Compound; Symmetry; Functional; Volume [Å³ per atom]; measured
PtNiGeSi; P21/m; GGA-PBE; 15; -
zinc-blende ZnS; F-43m; PET-OMat-S (machine-learned potential); 20; volume = 19.84 Å³/atom (diffraction)
half-Heusler TiNiSi; -; LDA; 14; TiNiSi (Pnma): volume = 13.19 Å³/atom (diffraction)
zinc-blende AlAs; F-43m; GGA-PBE; 24; volume = 22.67 Å³/atom (diffraction)
CdZn2S2Se; I-4m2; r²SCAN; 22; -
Co2NiCu; I4/mmm; SevenNet-l3i5 (machine-learned potential); 11; -
C; Fmmm; r2SCAN+rVV10; 9; volume = 8.74 Å³/atom (diffraction)
Ga4AlAs5; Cm; r²SCAN; 23; -